Simulation summary

crystal  symmetry  system  experiment  functional  mean atomic volume [Å³ per atom]
PbB<sub>2</sub>O<sub>3</sub>F<sub>2</sub>  P31m, #157  -  -  rVV10  10.6
Ni8Sn  I4/mmm  +3% biaxial strain in the (001) plane  -  DFT-r2SCAN  11.7
ZnSc<sub>2</sub>SnN<sub>4</sub>  I-4, #82  -  -  r2SCAN0+SOC  13.8
Ti<sub>3</sub>InN  Pm-3m, #221  -2% isotropic strain within the (001) plane  -  DFT (LDA)  13.8
ZrSe<sub>3</sub> (zirconium triselenide)  P2<sub>1</sub>/m, #11  -2% [010] uniaxial strain  unstrained ZrSe3 (P21/m): volume = 23.89 Å³/atom (diffraction)  r2SCAN+D3(BJ)  23.7
NaLuO<sub>2</sub>  P6<sub>3</sub>/mmc, #194  -2% [1-100] uniaxial strain  -  PET-OMAD-S (machine-learned potential)  12.7
Ga7P4N3  R3m  -  -  DFT-PBEsol  16.2
Ga<sub>3</sub>AsSb<sub>2</sub>  P3m1, #156  -  -  DFT-r2SCAN  26.8